compound & symmetry & system & method & result & observed \\
\hline
2H-SiC & - & -1.5% biaxial strain in the (0001) plane & DFT (PBE) & volume per atom 10.3 Å^3/atom & unstrained SiC (P63mc): volume 10.34 Å³/atom (diffraction) \\
NaBr2F & P4/mmm & - & WC & enthalpy of formation -1.37 eV atom⁻¹ & - \\